crystal & space group & case & method & remark & result & expt. \\
\hline
wurtzite magnesium monoxide & P6₃mc & - & HSE06@PBE & - & computed lowest direct band-gap energy E_dir 4.990 eV & MgO (Fm-3m): band gap = 7.8 eV \\
trigonal Pt₂ZrS₅Se & P3m1 & on the lattice of Hf2ZrS5Se & PBE+D3(BJ) & doubtful: the gap is so narrow that the bands may be crossed or inverted & computed band gap 0.02 eV & - \\
tetragonal KGeI₂Br & P4/mmm & - & AM05 & - & E_f -1.05 eV/atom & - \\
monoclinic Sb₄SSe₂Te₃ & Cm & -1% biaxial strain in the (001) plane & PET-OMAD-S+D3(BJ) (machine-learned potential) & - & average volume per atom 26.6 Å^3/atom & - \\